Calculated properties

r2SCAN + spin-orbit coupling run on Na3Sn2ClF6 (space group R-3c), electron transport finished: Seebeck coefficient at 900 K (doping 1e+18 per cm³) = -701 μV/K, Seebeck coefficient at 900 K (doping 1e+19 per cm³) = -503 μV/K, Seebeck coefficient at 900 K (doping 1e+20 per cm³) = -306 μV/K, Seebeck coefficient at 900 K (doping 1e+21 per cm³) = -121 μV/K
r²SCAN run on tetragonal AgGaS2 finished: band gap's slope at 300 K (by thermal expansion) = -0.08 meV/K, band gap's zero point shift (by thermal expansion) = -18 meV, band gap's shift at 300 K (by thermal expansion) = -31 meV
HSE06 + spin-orbit coupling run on K2GeAs2 (space group Ibam), hole transport finished: highest power factor over relaxation time (300 K) = 8.9 ×10¹⁰ W/(m K² s), highest power factor over relaxation time (600 K) = 21 ×10¹⁰ W/(m K² s), highest power factor over relaxation time (900 K) = 29 ×10¹⁰ W/(m K² s)
r2SCAN+rVV10 and r2SCAN run on PtS2 (platinum sulfide) (space group P63mc) finished: elastic constant (C11) = 189 GPa, elastic constant (C12) = 64.6 GPa, elastic constant (C13) = 21.9 GPa, elastic constant (C33) = 33.2 GPa, elastic constant (C44) = 14.9 GPa
r2SCAN + spin-orbit coupling run on NdSeF (space group P4/nmm), electron transport finished: Seebeck coefficient at 300 K (doping 1e+18 per cm³) = -391 μV/K, Seebeck coefficient at 300 K (doping 1e+19 per cm³) = -201 μV/K, Seebeck coefficient at 300 K (doping 1e+20 per cm³) = -62 μV/K
r2SCAN+rVV10 and r2SCAN run on CuSc5Te8 (copper scandium telluride) (space group F-43m) finished: largest shear thickness coupling k2 = 0.0 %, largest clamped film e31f = 0.01 C/m², largest harvesting figure = 0 GPa
r²SCAN run on GaCr3HfSe8 (gallium chromium hafnium selenide) (space group R3m), at 600 K finished: frequency below which heat is carried (50%) = 33 cm-1, frequency below which heat is carried (90%) = 75 cm-1
r²SCAN run on Ti6CO2 (space group P-31m) finished: formation energy = -1.5 eV/atom
r2SCAN+U run on MgMn(CO3)2 (space group R-3), at 300 K finished: lattice thermal conductivity within one 100 nm grain (a) = 7.0 W/(m K), lattice thermal conductivity within one 100 nm grain (b) = 7.0 W/(m K), lattice thermal conductivity within one 100 nm grain (c) = 5.4 W/(m K)
r2SCAN and r2SCAN+rVV10 run on β-BiI (space group C2/m) finished: highest polar longitudinal frequency = 136 cm-1
r²SCAN run on Ca2MgF6 (calcium magnesium fluoride) (space group P42/mnm) finished: rms displacement at 298 K (Ca, c) = 0.082 Å, rms displacement at 298 K (Ca, perpendicular to c) = 0.109 Å, rms displacement at 298 K (Mg, c) = 0.080 Å, rms displacement at 298 K (Mg, perpendicular to c) = 0.092 Å, rms displacement at 298 K (F, c) = 0.107 Å, rms displacement at 298 K (F, perpendicular to c) = 0.130 Å
r2SCAN+U run on trirutile Cr2TeO6 finished: volume = 10 Å³/atom; vs experiment: volume = 10.35 Å³/atom (diffraction)
r2SCAN+U run on FeAs3O9 (space group Cc), at 300 K finished: frequency below which heat is carried (50%) = 42 cm-1, frequency below which heat is carried (90%) = 128 cm-1
r²SCAN run on Sr7H12Br2 (space group P-6) finished: rms displacement at 298 K (Sr, c) = 0.094 Å, rms displacement at 298 K (Sr, perpendicular to c) = 0.098 Å, rms displacement at 298 K (H, c) = 0.165 Å, rms displacement at 298 K (H, perpendicular to c) = 0.164 Å, rms displacement at 298 K (Br, c) = 0.099 Å, rms displacement at 298 K (Br, perpendicular to c) = 0.110 Å
r2SCAN + spin-orbit coupling run on AgMgInSe3 (silver magnesium indium selenide) (space group Cm) (remark: The undoped crystal's own electrons and holes change the coefficient by 10 μV/K or more up to 10¹⁸ per cm³ at 600 K and up to 10¹⁹ at 900 K, and the second set's often at heavier doping and lower temperature too. Those values hang on the gap, and on giving electrons and holes the same relaxation time. r2SCAN usually makes a gap too narrow. HSE06 gives these bands a gap of 1.21 eV) finished: undoped Seebeck coefficient with scattering by density of states (600 K) = -552 μV/K, undoped Seebeck coefficient with scattering by density of states (900 K) = -362 μV/K
r²SCAN run on NaPr2(SO4)2F3 (space group C2/c) finished: mean phonon frequency (Na) = 154 cm-1, mean phonon frequency (Pr) = 142 cm-1, mean phonon frequency (S) = 694 cm-1, mean phonon frequency (O) = 511 cm-1, mean phonon frequency (F) = 283 cm-1